Calculated properties

orthorhombic LiMnPO4 (Pnma), +1.5% uniaxial strain along [001]; GGA-PBEsol (remark: not the ground state); cell volume per atom: 10.7 Å³/atom [experiment: unstrained LiMnPO4 (Pnma): volume = 10.81 Å³/atom (diffraction)]